Crystal & Space group & System & Method & Remark & Result & experiment \\
\hline
Pt3NiSi4 & Pmc21 & - & SevenNet-l3i5 (machine-learned potential) & without LO-TO splitting & highest-frequency Γ mode without LO–TO splitting 390 1/cm & - \\
Zn2SeTe & P3m1 & -1.5% biaxial strain in the (11-20) plane, other dimensions held & Stillinger-Weber (force field) & - & softest optical mode frequency at q = 0 (negative if unstable) 76.26 1/cm & - \\
orthorhombic TiVO$_{4}$ & Imm2 & - & revTPSS & doubtful: it includes the strain energy of another functional's geometry & energy difference ΔE with respect to the P21/c phase 18.18 meV/atom & - \\
cubic TiW & Pm-3m & -1.2% uniaxial strain along [111] & DFT-PBEsol & without LO-TO splitting & highest-frequency Γ mode without LO–TO splitting 254 1/cm & - \\
InGaP2 & P3m1 & +0.8% biaxial strain in the (0001) plane & PET-OMat-S (machine-learned potential) & - & strain energy per atom 1.400 meV/atom; avg. in-plane stress (+ = tension) 1.167 GPa & - \\
tetragonal SrPbO$_{2}$ & P4/mmm & - & MACE-MPA-0 (machine-learned potential) & - & average volume per atom 18.0 A^3/atom & - \\
cubic YB$_{6}$ (yttrium hexaboride) & Pm-3m & - & DFT-PBE & - & average volume per atom 9.8 A^3/atom & - \\
hexagonal TaC (tantalum(IV) carbide) & P6$_{3}$/mmc & - & DFT (r2SCAN) & - & average volume per atom 13.0 A^3/atom & TaC (Fm-3m): volume = 11.04 Å³/atom (diffraction) \\
rhombohedral In$_{3}$AlO$_{6}$ & R3 & +3% shear strain between [11-20] and [0001] & DFT-PBE & doubtful & directionally averaged hole effective mass (harmonic mean) 2.509 mₑ & - \\
MnCoAs4 & P2/m & +2% biaxial strain in the (001) plane & SevenNet-0 (machine-learned potential) & - & strain energy per atom 5.659 meV/atom; avg. in-plane stress (+ = tension) 2.815 GPa & - \\
tetragonal Sr$_{2}$CuO$_{4}$ & I4/mmm & +3% uniaxial strain along [001], other dimensions held & vdW-DF & - & strain energy per atom 6.471 meV/atom; uniaxial stress (tension positive) 4.410 GPa & - \\
WVO4 & Cmmm & no spin & TPSS & - & calculated energy band gap 0.00 eV & - \\
monoclinic Al$_{2}$GaN$_{3}$ & Pm & - & PET-MAD-S 1.6 (machine-learned potential) & - & formation enthalpy -1.32 eV per atom & - \\
trigonal MgCdSSe & P3m1 & +1.2% biaxial strain in the (10-10) plane & PET-OMAD-S (machine-learned potential) & - & average volume per atom 25.6 A^3/atom & - \\
monoclinic Al$_{6}$N$_{5}$P & Cm & -1% biaxial strain in the (001) plane & DFT-PBE & - & average volume per atom 11.9 A^3/atom & - \\
trigonal Ti$_{2}$Si$_{3}$C$_{5}$ & P3m1 & +0.8% uniaxial strain along [1-100] & MACE-MPA-0 (machine-learned potential) & - & strain energy per atom 0.623 meV/atom; uniaxial stress (tension positive) 2.164 GPa & - \\